First-principles data

With r2SCAN+rVV10, we obtain for TlS (Cmce) a V/N of 28.5 Å^3/atom. Experimentally, TlS (I4/mcm) has a volume of 25.76 Å³/atom (diffraction).